* NaO2H in P21: HSE06 formation enthalpy -0.83 eV atom⁻¹
* K2SiAs2 in Ibam: DD-r2SCANH with spin-orbit coupling calculated electronic band gap 2.21 eV
* OSr in P6₃/mmc: r²SCAN density 5.09 g/cm^3, cohesive energy of the solid 5.20 eV atom⁻¹ [measured: OSr (Fm-3m): cohesive energy = 240 kcal/mol; OSr (rock salt, Fm-3m): density = 4.99 g/cm³ (300 K, X-ray density)]
* Cs4BaI6 in C2/m: r2SCAN, of the electrons alone birefringence magnitude 0.017, RI 1.641
* Pr2MgAu5Hg2 in R-3m: a learned potential, Reuss's bound at 300 K, on a structure that the potential relaxed and DFT didn't MLFF Reuss bound on the bulk modulus at T = 300 K 90.8 GPa
* TbTl7 in Fm-3m: PBEsol, quasi-harmonic to first order α_L (directional mean, 300 K, PBEsol) 25.0 ppm/°C, PBEsol Grüneisen parameter γ at 300 K 2.24, isochoric thermal pressure coefficient at 300 K calculated with the PBEsol functional 3.44 MPa/K
* O₃Rb₂Sn in Cmc2₁: optB86b-vdW density 4.88 g/cm^3, energy above the convex hull of competing phases -43 meV atom⁻¹
* CaGa₂S₄ in Cccm: r²SCAN average electron effective mass 0.52 mₑ
* Heusler Au₂HfIn: r²SCAN net magnetic moment μ 0.00 μ_B/atom
* S₇Sc₂Zr₃ in P1̄: r2SCAN, from the optical spectrum plasma frequency of the conduction electrons 3.72 eV
* Cu₂S₄Zr in P3̄m1: r²SCAN formation enthalpy -0.91 eV atom⁻¹
* Ge₂InNaO₆ in C2/c: r²SCAN V/N 12.6 Å3/atom [measured: volume = 12.54 Å³/atom (293 K, diffraction)]
* cubic perovskite TlMnCl3 in Pm-3m: HSE06 calculated smallest direct band-gap energy E_g,dir 5.08 eV, calculated band gap including spin-orbit coupling 4.64 eV
* Bi₃CsO₅ in R3m: r²SCAN (remark: without LO-TO splitting) ω_max(Γ) 530 cm-1
* NaBaLaCl6 in P3, anion: Cl: r2SCAN+rVV10 ΔE_hydrolysis (to HCl) 0.17 eV per H₂O
* γ-Cl₂Pd, temperature: 300, bands: hse06, carriers: holes, doping: 19: derived from HSE06 and from r2SCAN's bands fitted to HSE06's (with spin-orbit coupling) calculated band gap including spin-orbit coupling 2.08 eV